Relaxed structures from a DFT study of Ba on Dy's site in Dy2O3 (Ia-3)

They can include metastable forms and reference structures, such as a clean host or a free molecule. Learned potentials proposed many of the starting structures, and made any amorphous part.

A periodic cell (BaDy31O48, charge +1), relaxed in r2SCAN with forces of up to 0.14 eV/Å left:
80
Lattice="0 0 -10.5989 0 10.5989 0 10.5989 0 0" pbc="T T T"
Dy 0.07 5.232 -10.508
Dy 7.886 7.67 -10.485
Dy 2.728 8.134 -10.447
O 3.756 1.362 -9.555
O 6.789 3.935 -9.558
O 1.539 6.562 -9.464
O 8.937 9.15 -9.331
O 9.361 1.647 -9.167
O 1.078 3.741 -9.234
O 6.33 6.795 -9.209
O 4.314 9.073 -9.211
O 6.609 1.037 -9.14
O 3.962 4.268 -9.124
O 9.206 6.298 -9.143
O 1.483 9.329 -8.951
Dy 5.29 2.643 -8.302
Dy 10.571 7.905 -8.228
Dy 7.605 5.281 -7.954
Dy 8.228 0.043 -7.928
Dy 2.354 5.253 -7.918
Dy 2.995 10.566 -7.936
Dy 10.566 2.643 -7.62
Dy 5.325 7.951 -7.579
O 1.361 1.036 -6.841
O 9.219 4.257 -6.808
O 3.942 6.347 -6.787
O 6.672 9.555 -6.767
O 4.26 1.498 -6.687
O 6.334 3.796 -6.676
O 1.051 6.771 -6.642
O 9.567 9.085 -6.593
O 1.475 3.918 -6.353
O 9.11 1.372 -6.309
O 6.819 6.666 -6.326
O 3.821 9.226 -6.319
Dy 2.654 2.343 -5.366
Dy 5.322 0.013 -5.33
Dy 10.587 0.034 -5.318
Dy 7.945 2.972 -5.327
Dy 0.008 5.264 -5.338
Dy 5.294 5.304 -5.318
Dy 2.684 7.596 -5.317
Dy 7.922 8.313 -5.283
O 6.777 1.389 -4.275
O 3.798 3.943 -4.275
O 9.086 6.661 -4.201
O 1.514 9.231 -4.195
O 1.068 1.54 -4.013
O 9.531 3.816 -3.971
O 3.955 1.075 -3.857
O 1.393 6.31 -3.868
O 4.278 6.804 -3.92
O 6.317 9.129 -3.914
O 6.662 4.251 -3.814
O 9.228 9.572 -3.784
Dy 0.015 7.921 -3.226
Dy 5.289 2.665 -3.012
Dy 2.431 0.116 -2.784
Dy 7.588 0.055 -2.665
Dy 8.213 5.234 -2.736
Dy 3.007 5.318 -2.655
Dy 0.041 2.723 -2.387
Dy 5.3 7.968 -2.289
O 9.127 1.301 -1.687
O 1.388 4.326 -1.484
O 6.792 6.407 -1.497
O 3.742 9.483 -1.461
O 6.265 1.497 -1.39
O 4.294 3.838 -1.4
O 1.688 1.487 -1.288
O 9.101 4.093 -1.068
O 10.044 7.273 -1.109
O 0.659 8.177 -1.124
O 3.873 6.647 -1.03
O 6.767 9.259 -1.036
Dy 7.911 2.37 -0.051
Ba 0.021 0.006 -0.039
Dy 5.252 0.015 -0.006
Dy 2.698 3.007 -0.046
Dy 5.34 5.287 -0.01

A periodic cell (BaDy63O96, charge -1), relaxed in r2SCAN:
160
Lattice="-10.5989 -10.5989 0 -10.5989 0 -10.5989 0 -10.5989 -10.5989" pbc="T T T"
Ba -21.189 -21.192 -21.191
O -12.267 -12.082 -19.939
O -14.866 -14.423 -19.817
O -17.261 -16.941 -19.703
Dy -13.599 -15.914 -18.545
Dy -12.962 -10.57 -18.508
Dy -15.891 -13.252 -18.205
Dy -10.631 -7.934 -18.194
O -17.264 -14.861 -17.402
O -14.539 -11.649 -17.368
O -9.232 -9.552 -17.418
O -16.937 -19.704 -17.263
O -14.858 -17.404 -17.266
O -11.633 -12.099 -17.212
O -19.7 -17.265 -16.94
O -14.396 -14.528 -16.936
O -12.086 -9.222 -16.877
Dy -13.249 -18.206 -15.893
Dy -15.897 -15.901 -15.9
Dy -18.542 -13.603 -15.912
Dy -13.242 -12.905 -15.885
Dy -15.897 -10.602 -15.899
Dy -10.592 -10.6 -15.897
Dy -7.95 -8.291 -15.911
Dy -10.597 -5.301 -15.898
O -14.419 -19.818 -14.868
O -17.4 -17.267 -14.86
O -12.087 -14.52 -14.85
O -9.087 -11.973 -14.852
O -14.406 -9.222 -14.853
O -11.646 -17.371 -14.541
O -16.933 -14.4 -14.527
O -14.848 -12.091 -14.518
O -9.542 -9.098 -14.526
O -11.643 -6.792 -14.52
O -14.525 -16.937 -14.398
O -19.815 -14.869 -14.421
O -9.219 -14.855 -14.409
O -11.964 -11.641 -14.379
O -6.676 -9.555 -14.408
Dy -15.91 -18.546 -13.602
Dy -10.589 -13.248 -13.592
Dy -18.203 -15.894 -13.251
Dy -3 -10.568 -13.264
Dy -12.901 -15.887 -13.244
Dy -13.589 -10.592 -13.246
Dy -8.286 -10.601 -13.249
Dy -12.907 -5.289 -13.246
Dy -10.567 -18.509 -12.963
Dy -15.883 -13.245 -12.903
Dy -5.286 -13.247 -12.909
Dy -10.599 -7.952 -12.912
O -12.08 -19.94 -12.268
O -9.218 -16.879 -12.088
O -14.516 -14.851 -12.089
O -19.937 -12.269 -12.081
O -6.67 -11.655 -12.103
O -17.213 -11.639 -12.094
O -11.968 -9.554 -12.093
O -9.226 -6.35 -12.111
O -11.637 -14.382 -11.966
O -9.55 -12.095 -11.971
O -14.848 -9.089 -11.972
O -4.318 -9.112 -11.979
O -6.345 -6.793 -11.979
O -11.646 -3.784 -11.965
O -12.101 -6.675 -11.655
O -12.093 -17.217 -11.638
O -17.366 -14.542 -11.647
O -6.789 -14.522 -11.646
O -14.377 -11.968 -11.639
O -3.781 -11.966 -11.648
O -9.105 -9.231 -11.648
Dy -7.931 -18.195 -10.633
Dy -10.597 -15.9 -10.594
Dy -13.244 -13.593 -10.591
Dy -18.506 -12.965 -10.568
Dy -7.948 -12.913 -10.6
Dy -15.895 -10.595 -10.6
Dy -10.598 -10.602 -10.6
Dy -5.3 -10.606 -10.6
Dy -13.247 -8.289 -10.6
Dy -2.69 -8.237 -10.63
Dy -7.952 -7.61 -10.609
Dy -15.895 -5.301 -10.6
Dy -10.598 -5.303 -10.605
Dy -5.298 -5.303 -10.601
Dy -13.262 -3.003 -10.566
O -12.091 -11.972 -9.551
O -17.415 -9.235 -9.552
O -6.818 -9.235 -9.56
O -14.406 -6.68 -9.554
O -3.829 -6.66 -9.552
O -9.1 -3.99 -9.565
O -9.095 -14.528 -9.545
O -9.549 -17.419 -9.234
O -14.85 -14.41 -9.221
O -16.873 -12.088 -9.22
O -6.346 -12.112 -9.228
O -11.646 -9.109 -9.229
O -9.559 -6.822 -9.234
O -11.97 -14.853 -9.089
O -9.227 -11.65 -9.106
O -3.982 -9.564 -9.104
O -14.524 -9.546 -9.097
O -1.262 -8.927 -9.113
O -6.679 -6.352 -9.111
O -11.977 -4.322 -9.112
O -9.112 -1.266 -8.925
Dy -10.597 -13.251 -8.288
Dy -15.909 -7.955 -8.29
Dy -5.313 -7.957 -8.296
Dy -10.629 -2.693 -8.236
Dy -8.288 -15.912 -7.953
Dy -12.909 -10.601 -7.95
Dy -7.606 -10.61 -7.954
Dy -8.294 -5.317 -7.956
Dy -18.192 -10.634 -7.933
Dy -2.993 -5.308 -7.948
Dy -10.606 -7.955 -7.609
Dy -5.283 -2.657 -7.597
O -14.518 -11.647 -6.791
O -9.231 -9.562 -6.82
O -11.977 -6.349 -6.793
O -1.381 -6.33 -6.775
O -6.67 -4.266 -6.802
O -9.551 -14.41 -6.678
O -11.652 -12.104 -6.673
O -6.347 -9.112 -6.681
O -4.262 -6.803 -6.673
O -9.551 -3.836 -6.66
O -6.789 -11.98 -6.347
O -12.108 -9.229 -6.348
O -9.109 -6.684 -6.349
O -3.794 -3.936 -6.339
O -6.772 -1.385 -6.33
Dy -13.244 -12.911 -5.289
Dy -10.602 -10.601 -5.302
Dy -7.953 -8.298 -5.315
Dy -2.653 -7.599 -5.286
Dy -10.598 -5.303 -5.301
Dy -5.298 -5.302 -5.3
Dy -7.948 -2.997 -5.308
Dy -5.296 -0.002 -5.3
O -9.109 -11.98 -4.321
O -6.8 -6.674 -4.264
O -1.494 -3.936 -4.259
O -9.56 -9.105 -3.985
O -6.338 -3.798 -3.934
O -4.256 -1.498 -3.935
O -11.963 -11.649 -3.784
O -6.656 -9.554 -3.831
O -3.931 -6.341 -3.797
Dy -10.565 -13.265 -3.003
Dy -5.304 -7.95 -2.995
Dy -8.234 -10.631 -2.692
Dy -7.596 -5.287 -2.655
O -3.933 -4.26 -1.496
O -6.327 -6.778 -1.383
O -8.924 -9.114 -1.265

A periodic cell (BaDy63O96, charge +1), relaxed in r2SCAN with forces of up to 0.10 eV/Å left:
160
Lattice="-10.5989 -10.5989 0 -10.5989 0 -10.5989 0 -10.5989 -10.5989" pbc="T T T"
O -12.144 -12.008 -20.057
O -17.3 -16.951 -19.756
O -14.854 -14.397 -19.824
Dy -13.594 -15.9 -18.555
Dy -12.916 -10.572 -18.557
Dy -15.888 -13.249 -18.208
Dy -10.635 -7.938 -18.193
O -17.271 -14.879 -17.432
O -14.51 -11.654 -17.415
O -9.234 -9.557 -17.423
O -16.948 -19.701 -17.298
O -14.885 -17.405 -17.291
O -11.627 -12.091 -17.253
O -19.705 -17.266 -16.951
O -14.4 -14.535 -16.938
O -12.089 -9.225 -16.906
Dy -18.544 -13.653 -15.952
Dy -13.296 -18.2 -15.911
Dy -15.911 -15.902 -15.906
Dy -10.609 -15.864 -15.922
Dy -13.229 -12.898 -15.914
Dy -15.819 -10.593 -15.934
Dy -10.592 -10.6 -15.904
Dy -5.313 -10.596 -15.897
Dy -7.963 -8.294 -15.91
Dy -10.609 -5.316 -15.891
O -14.432 -19.812 -14.861
O -17.411 -17.266 -14.861
O -12.095 -14.504 -14.854
O -9.094 -11.975 -14.838
O -14.378 -9.223 -14.836
O -11.684 -17.356 -14.57
O -16.944 -14.391 -14.535
O -14.834 -12.093 -14.532
O -9.552 -9.096 -14.527
O -11.644 -6.794 -14.512
O -14.543 -16.925 -14.409
O -19.817 -14.879 -14.426
O -9.242 -14.864 -14.397
O -11.961 -11.637 -14.396
O -6.688 -9.552 -14.414
Dy -15.93 -18.545 -13.593
Dy -10.594 -13.231 -13.579
Dy -18.621 -10.967 -13.448
Dy -12.961 -15.814 -13.262
Dy -18.211 -15.903 -13.239
Dy -13.566 -10.598 -13.241
Dy -8.297 -10.594 -13.242
Dy -3.034 -10.564 -13.237
Dy -12.906 -5.303 -13.23
Dy -10.8 -18.316 -12.908
Dy -15.828 -13.292 -12.915
Dy -5.309 -13.229 -12.891
Dy -10.598 -7.952 -12.901
O -12.108 -19.909 -12.245
O -9.251 -16.916 -12.054
O -14.514 -14.855 -12.059
O -19.875 -12.283 -12.107
O -17.145 -11.71 -12.08
O -6.691 -11.646 -12.078
O -11.969 -9.551 -12.067
O -9.231 -6.349 -12.086
O -11.652 -14.365 -11.956
O -14.845 -9.098 -11.953
O -4.346 -9.115 -11.964
O -6.354 -6.8 -11.964
O -11.634 -3.797 -11.952
O -9.565 -12.085 -11.945
O -17.347 -14.557 -11.655
O -12.172 -17.152 -11.627
O -6.808 -14.516 -11.626
O -14.359 -11.97 -11.639
O -3.81 -11.955 -11.626
O -9.111 -9.23 -11.633
O -12.104 -6.678 -11.634
Dy -7.879 -18.09 -10.602
Dy -10.624 -15.852 -10.567
Dy -13.25 -13.58 -10.56
Dy -7.961 -12.896 -10.581
Dy -15.866 -10.621 -10.593
Dy -10.605 -10.588 -10.578
Dy -5.33 -10.599 -10.576
Dy -13.243 -8.284 -10.584
Dy -2.737 -8.247 -10.599
Dy -7.959 -7.615 -10.587
Dy -10.6 -5.319 -10.575
Dy -5.309 -5.311 -10.579
Dy -13.237 -2.97 -10.577
Dy -18.478 -13.003 -10.546
O -17.53 -9.26 -9.679
O -14.425 -6.67 -9.553
O -9.084 -4.001 -9.551
O -9.124 -14.512 -9.537
O -12.108 -11.961 -9.507
O -6.84 -9.236 -9.509
O -3.837 -6.658 -9.525
O -9.553 -17.42 -9.253
O -14.857 -14.411 -9.204
O -16.868 -12.087 -9.21
O -6.378 -12.093 -9.188
O -11.658 -9.103 -9.185
O -1.223 -8.933 -9.159
O -9.56 -6.834 -9.193
O -11.978 -14.842 -9.068
O -9.246 -11.625 -9.055
O -3.978 -9.555 -9.098
O -14.558 -9.541 -9.074
O -6.682 -6.35 -9.095
O -11.977 -4.287 -9.102
O -9.102 -1.242 -8.978
Dy -10.61 -13.242 -8.269
Dy -15.916 -7.945 -8.299
Dy -5.314 -7.944 -8.283
Dy -10.605 -2.669 -8.267
Dy -8.318 -15.905 -7.952
Dy -18.2 -10.64 -7.937
Dy -12.933 -10.589 -7.932
Dy -7.625 -10.61 -7.903
Dy -8.29 -5.324 -7.93
Dy -3.003 -5.308 -7.928
Dy -10.595 -7.961 -7.56
Dy -5.289 -2.658 -7.584
O -14.519 -11.653 -6.769
O -11.98 -6.363 -6.8
O -1.383 -6.335 -6.776
O -6.669 -4.267 -6.779
O -9.569 -14.428 -6.688
O -6.341 -9.09 -6.661
O -9.55 -3.823 -6.66
O -11.65 -12.087 -6.623
O -9.228 -9.555 -6.61
O -4.267 -6.799 -6.65
O -6.77 -11.979 -6.306
O -12.102 -9.237 -6.298
O -9.103 -6.691 -6.293
O -3.797 -3.931 -6.317
O -6.788 -1.381 -6.328
Dy -13.279 -12.923 -5.255
Dy -10.684 -10.681 -5.293
Dy -7.846 -8.27 -5.295
Dy -2.643 -7.604 -5.283
Dy -5.288 -5.292 -5.277
Dy -7.95 -2.992 -5.295
O -9.136 -12.031 -4.389
O -6.775 -6.669 -4.23
O -1.5 -3.939 -4.245
O -6.604 -9.586 -3.859
O -6.353 -3.801 -3.909
O -4.273 -1.489 -3.919
O -3.923 -6.348 -3.78
O -11.97 -11.653 -3.734
O -9.384 -9.076 -3.573
Dy -10.584 -13.309 -2.985
Dy -5.272 -7.956 -2.978
Dy -7.611 -5.274 -2.649
O -8.996 -9.139 -2.092
O -3.927 -4.236 -1.499
O -6.325 -6.756 -1.383
Ba -10.472 -10.509 -0.057
Dy -5.268 -5.263 -0.018

A periodic cell (BaDy31O48, charge +1), relaxed in HSE06 with forces of up to 0.31 eV/Å left:
80
Lattice="0 0 -10.5989 0 10.5989 0 10.5989 0 0" pbc="T T T"
Dy 7.874 2.349 -10.579
Dy 5.318 5.321 -10.594
Dy 5.309 10.578 -10.561
Dy 10.573 5.325 -10.542
Dy 7.961 7.636 -10.541
Dy 2.708 8.214 -10.526
O 3.624 1.322 -9.641
O 6.745 3.943 -9.523
O 1.499 6.617 -9.531
O 9.047 9.204 -9.424
O 1.042 3.731 -9.229
O 3.884 4.236 -9.153
O 6.339 6.796 -9.207
O 4.297 9.109 -9.17
O 6.596 1.058 -9.055
O 9.38 1.66 -9.12
O 9.215 6.327 -9.061
O 1.474 9.392 -8.937
Dy 5.266 2.666 -8.293
Dy 10.585 7.941 -8.25
Dy 8.272 0.036 -7.939
Dy 2.287 5.263 -7.935
Dy 7.592 5.294 -7.936
Dy 2.985 10.554 -7.89
Dy 5.321 7.941 -7.583
Dy 10.576 2.645 -7.548
O 9.211 4.25 -6.787
O 3.934 6.303 -6.824
O 6.699 9.536 -6.793
O 4.252 1.519 -6.685
O 6.299 3.788 -6.669
O 1.037 6.752 -6.679
O 1.37 1.041 -6.633
O 9.57 9.115 -6.602
O 9.104 1.367 -6.258
O 1.5 3.91 -6.299
O 6.809 6.657 -6.308
O 3.835 9.211 -6.285
Dy 5.368 0.011 -5.338
Dy 2.738 2.324 -5.3
Dy 7.911 3.005 -5.301
Dy 5.297 5.303 -5.285
Dy 10.581 5.319 -5.319
Dy 2.654 7.544 -5.349
Dy 7.938 8.287 -5.272
Dy 10.527 10.529 -5.282
O 1.473 9.165 -4.375
O 6.798 1.391 -4.248
O 3.805 3.937 -4.236
O 9.096 6.679 -4.247
O 9.521 3.835 -3.959
O 3.983 1.017 -3.862
O 4.247 6.813 -3.92
O 6.341 9.109 -3.925
O 6.66 4.272 -3.785
O 1.367 6.309 -3.819
O 9.237 9.548 -3.723
O 1.228 1.528 -3.537
Dy 5.3 2.648 -2.98
Dy 0.02 7.908 -2.973
Dy 2.577 10.233 -2.836
Dy 7.588 0.033 -2.629
Dy 2.983 5.321 -2.639
Dy 8.242 5.376 -2.646
Dy 10.396 2.878 -2.294
Dy 5.36 7.921 -2.298
O 1.615 1.477 -2.09
O 9.104 1.28 -1.616
O 1.34 4.279 -1.452
O 6.684 6.357 -1.466
O 1.305 8.938 -1.483
O 4.034 9.484 -1.454
O 4.264 3.831 -1.377
O 6.264 1.494 -1.343
O 9.559 6.837 -1.338
O 9.008 4.038 -1.007
O 3.832 6.65 -1.038
O 6.834 9.242 -1.022
Ba 0.113 0.094 -0.039
Dy 2.702 3.083 -0.008

A periodic cell (BaDy31O48, charge -1), relaxed in HSE06 with forces of up to 0.11 eV/Å left:
80
Lattice="0 0 -10.5989 0 10.5989 0 10.5989 0 0" pbc="T T T"
Ba 0.011 0.009 -10.585
Dy 5.299 0 -10.593
Dy 0.001 5.299 -10.593
Dy 5.303 5.3 -10.593
Dy 7.943 7.604 -10.558
Dy 2.686 8.238 -10.56
O 3.763 1.358 -9.549
O 6.769 3.932 -9.548
O 1.505 6.617 -9.547
O 8.947 9.137 -9.354
O 1.045 3.761 -9.235
O 6.337 6.775 -9.208
O 4.317 9.095 -9.214
O 6.619 1.045 -9.09
O 9.356 1.66 -9.127
O 3.932 4.256 -9.101
O 9.222 6.284 -9.09
O 1.47 9.354 -8.933
Dy 5.277 2.639 -8.285
Dy 10.567 7.914 -8.234
Dy 2.31 5.274 -7.953
Dy 8.24 0.034 -7.908
Dy 7.599 5.277 -7.941
Dy 3.001 10.563 -7.931
Dy 10.565 2.66 -7.595
Dy 5.324 7.946 -7.592
O 1.36 1.043 -6.832
O 9.216 4.266 -6.766
O 3.937 6.332 -6.806
O 6.668 9.554 -6.762
O 4.258 1.492 -6.663
O 6.334 3.787 -6.657
O 1.047 6.767 -6.66
O 9.554 9.096 -6.613
O 9.099 1.378 -6.277
O 1.493 3.929 -6.337
O 6.813 6.662 -6.326
O 3.828 9.213 -6.326
Dy 0.003 0 -5.294
Dy 5.301 -0.001 -5.293
Dy 2.642 2.306 -5.317
Dy 7.948 2.999 -5.27
Dy 0.002 5.3 -5.292
Dy 5.301 5.299 -5.294
Dy 2.654 7.598 -5.315
Dy 7.962 8.291 -5.269
O 6.776 1.384 -4.258
O 3.789 3.935 -4.261
O 1.504 9.219 -4.309
O 9.109 6.67 -4.248
O 1.047 1.504 -3.976
O 9.556 3.831 -3.927
O 4.269 6.81 -3.93
O 6.346 9.107 -3.922
O 3.935 1.045 -3.825
O 6.665 4.268 -3.782
O 1.387 6.334 -3.818
O 9.242 9.555 -3.759
Dy 5.28 2.652 -2.994
Dy 0.037 7.94 -2.989
Dy 7.606 0.035 -2.652
Dy 2.362 10.565 -2.68
Dy 3.003 5.322 -2.646
Dy 8.293 5.322 -2.632
Dy 0.035 2.683 -2.354
Dy 5.324 7.96 -2.302
O 9.139 1.238 -1.647
O 1.38 4.315 -1.496
O 6.672 6.345 -1.486
O 1.241 8.945 -1.456
O 3.981 9.552 -1.497
O 6.285 1.501 -1.372
O 4.269 3.826 -1.379
O 9.557 6.835 -1.352
O 1.662 1.467 -1.238
O 9.098 3.979 -1.04
O 3.834 6.666 -1.038
O 6.836 9.241 -1.037
Dy 7.915 2.36 -0.029
Dy 2.663 2.998 -0.029

A periodic cell (BaDy31O48, net moment 1 μB), relaxed in HSE06:
80
Lattice="0 0 -10.5989 0 10.5989 0 10.5989 0 0" pbc="T T T"
Dy 5.286 0.033 -10.57
Dy 5.321 5.273 -10.595
Dy 10.592 5.304 -10.585
Dy 7.92 7.611 -10.553
Dy 2.762 8.155 -10.411
O 3.748 1.362 -9.544
O 6.784 3.92 -9.537
O 1.494 6.605 -9.518
O 8.943 9.133 -9.364
O 9.386 1.614 -9.159
O 1.038 3.771 -9.235
O 6.32 6.772 -9.205
O 4.344 9.109 -9.19
O 6.609 1.033 -9.104
O 3.933 4.256 -9.1
O 9.206 6.296 -9.097
O 1.472 9.341 -8.931
Dy 5.278 2.65 -8.284
Dy 10.555 7.909 -8.218
Dy 8.242 0.025 -7.918
Dy 2.312 5.266 -7.938
Dy 7.596 5.282 -7.938
Dy 2.992 10.574 -7.915
Dy 10.561 2.654 -7.609
Dy 5.338 7.946 -7.568
O 1.355 1.047 -6.828
O 9.216 4.265 -6.779
O 3.937 6.342 -6.802
O 6.674 9.56 -6.751
O 4.256 1.501 -6.663
O 6.329 3.789 -6.654
O 1.048 6.771 -6.653
O 9.548 9.102 -6.609
O 9.086 1.383 -6.297
O 1.489 3.926 -6.347
O 6.823 6.668 -6.312
O 3.829 9.224 -6.316
Dy 5.313 0.01 -5.3
Dy 10.581 0.017 -5.303
Dy 2.646 2.335 -5.338
Dy 7.949 3.006 -5.276
Dy 0.005 5.291 -5.306
Dy 5.3 5.302 -5.294
Dy 2.656 7.605 -5.316
Dy 7.953 8.304 -5.263
O 6.783 1.389 -4.253
O 3.792 3.94 -4.261
O 1.492 9.24 -4.292
O 9.136 6.692 -4.244
O 1.042 1.538 -3.992
O 9.548 3.845 -3.931
O 4.261 6.806 -3.927
O 6.33 9.107 -3.912
O 3.947 1.065 -3.822
O 6.676 4.286 -3.78
O 1.389 6.334 -3.828
O 9.245 9.559 -3.739
Dy 5.295 2.676 -2.997
Dy 0.033 7.919 -3.042
Dy 2.347 0.08 -2.761
Dy 7.584 0.033 -2.646
Dy 2.998 5.315 -2.642
Dy 8.3 5.334 -2.643
Dy 0.014 2.706 -2.351
Dy 5.313 7.92 -2.304
O 9.132 1.237 -1.649
O 1.368 4.325 -1.494
O 6.682 6.349 -1.498
O 1.462 8.893 -1.465
O 3.831 9.503 -1.497
O 6.271 1.5 -1.37
O 4.263 3.817 -1.381
O 9.598 6.91 -1.34
O 1.637 1.478 -1.246
O 9.084 3.998 -1.042
O 3.852 6.645 -1.021
O 6.753 9.24 -1.036
Dy 7.923 2.349 -0.032
Dy 2.651 3.007 -0.027
Ba 0.008 10.559 -0.025

A periodic cell (BaDy31O48, net moment 1 μB), relaxed in HSE06 with forces of up to 0.11 eV/Å left:
80
Lattice="0 0 -10.5989 0 10.5989 0 10.5989 0 0" pbc="T T T"
Dy 2.677 3.017 -10.587
Dy 2.7 8.23 -10.569
Ba 0.003 10.593 -10.598
O 3.759 1.356 -9.562
O 6.77 3.938 -9.551
O 1.515 6.608 -9.55
O 9.036 9.194 -9.434
O 1.048 3.768 -9.23
O 6.345 6.786 -9.226
O 4.318 9.095 -9.223
O 6.626 1.044 -9.09
O 9.36 1.66 -9.125
O 3.925 4.244 -9.109
O 9.224 6.339 -9.101
O 1.484 9.356 -8.951
Dy 5.288 2.642 -8.285
Dy 0.029 7.897 -8.23
Dy 7.603 5.285 -7.951
Dy 8.249 0.074 -7.887
Dy 2.317 5.272 -7.946
Dy 3.007 10.562 -7.932
Dy 10.574 2.665 -7.593
Dy 5.313 7.944 -7.599
O 1.361 1.04 -6.823
O 9.219 4.272 -6.782
O 3.94 6.322 -6.81
O 6.671 9.556 -6.785
O 4.26 1.495 -6.666
O 6.337 3.793 -6.67
O 1.059 6.763 -6.657
O 9.546 9.106 -6.662
O 9.096 1.381 -6.282
O 1.5 3.922 -6.334
O 6.813 6.664 -6.339
O 3.827 9.209 -6.326
Dy 2.648 2.295 -5.31
Dy 7.934 3.005 -5.286
Dy 0.003 5.294 -5.3
Dy 5.303 5.295 -5.3
Dy 2.672 7.584 -5.315
Dy 7.957 8.293 -5.289
Dy 0.003 10.594 -5.301
Dy 5.303 10.594 -5.3
O 6.779 1.38 -4.274
O 3.794 3.925 -4.261
O 9.105 6.666 -4.266
O 1.509 9.207 -4.318
O 1.06 1.481 -3.936
O 9.545 3.825 -3.943
O 4.268 6.795 -3.93
O 6.346 9.094 -3.934
O 3.936 1.033 -3.815
O 6.665 4.266 -3.79
O 1.387 6.316 -3.818
O 9.245 9.549 -3.776
Dy 5.293 2.644 -2.999
Dy 0.031 7.922 -3.007
Dy 7.598 0.026 -2.668
Dy 8.288 5.317 -2.654
Dy 2.36 10.513 -2.714
Dy 3.002 5.303 -2.649
Dy 10.575 2.693 -2.372
Dy 5.319 7.947 -2.316
O 9.122 1.233 -1.648
O 1.382 4.248 -1.497
O 6.681 6.345 -1.49
O 1.246 8.93 -1.475
O 3.98 9.544 -1.509
O 6.288 1.493 -1.377
O 4.26 3.803 -1.373
O 9.558 6.821 -1.369
O 1.569 1.394 -1.167
O 9.091 3.981 -1.05
O 3.835 6.651 -1.049
O 6.846 9.232 -1.037
Dy 7.905 2.359 -0.03
Dy 0.003 5.294 0
Dy 5.303 5.294 0
Dy 7.93 7.572 -0.011
Dy 5.303 10.594 -0.001

A periodic cell (BaDy31O48, charge +1), relaxed in DD-RSH-CAM:
80
Lattice="0 0 -10.5989 0 10.5989 0 10.5989 0 0" pbc="T T T"
Dy 7.878 2.355 -10.577
Dy 5.32 5.322 -10.593
Dy 5.308 10.578 -10.562
Dy 10.573 5.324 -10.54
Dy 7.958 7.636 -10.542
Dy 2.707 8.216 -10.526
O 3.636 1.327 -9.634
O 6.742 3.941 -9.521
O 1.494 6.621 -9.529
O 9.047 9.202 -9.421
O 1.048 3.736 -9.229
O 3.887 4.236 -9.155
O 6.342 6.792 -9.204
O 4.295 9.113 -9.17
O 6.6 1.06 -9.064
O 9.389 1.645 -9.128
O 9.215 6.33 -9.065
O 1.466 9.398 -8.95
Dy 5.267 2.661 -8.29
Dy 10.585 7.942 -8.244
Dy 8.268 0.037 -7.935
Dy 2.288 5.266 -7.936
Dy 7.597 5.291 -7.935
Dy 2.978 10.554 -7.894
Dy 10.575 2.645 -7.556
Dy 5.321 7.941 -7.585
O 9.212 4.245 -6.783
O 3.934 6.305 -6.82
O 6.698 9.534 -6.788
O 4.244 1.516 -6.683
O 6.302 3.791 -6.669
O 1.039 6.75 -6.678
O 1.368 1.044 -6.632
O 9.567 9.121 -6.604
O 9.111 1.368 -6.26
O 1.496 3.909 -6.303
O 6.808 6.659 -6.312
O 3.836 9.214 -6.292
Dy 2.655 7.548 -5.351
Dy 5.366 0.013 -5.338
Dy 2.732 2.324 -5.295
Dy 7.912 3.002 -5.301
Dy 5.299 5.305 -5.283
Dy 10.58 5.319 -5.319
Dy 7.94 8.286 -5.271
Dy 10.53 10.527 -5.284
O 1.474 9.166 -4.369
O 6.793 1.391 -4.244
O 3.808 3.935 -4.235
O 9.101 6.68 -4.245
O 9.518 3.84 -3.957
O 3.981 1.016 -3.864
O 4.244 6.812 -3.918
O 6.343 9.115 -3.925
O 6.66 4.267 -3.785
O 1.368 6.313 -3.822
O 9.238 9.549 -3.728
O 1.233 1.52 -3.521
Dy 5.296 2.646 -2.976
Dy 0.018 7.909 -2.973
Dy 2.577 10.237 -2.83
Dy 7.59 0.033 -2.63
Dy 2.982 5.321 -2.641
Dy 8.238 5.378 -2.646
Dy 10.399 2.876 -2.298
Dy 5.362 7.923 -2.3
O 1.608 1.479 -2.106
O 9.107 1.281 -1.613
O 6.684 6.36 -1.462
O 1.304 8.94 -1.483
O 4.033 9.482 -1.451
O 4.261 3.836 -1.374
O 1.343 4.273 -1.444
O 6.27 1.492 -1.342
O 9.558 6.834 -1.338
O 9.016 4.038 -1.012
O 3.835 6.651 -1.04
O 6.833 9.243 -1.023
Ba 0.094 0.07 -0.051
Dy 2.705 3.08 -0.005
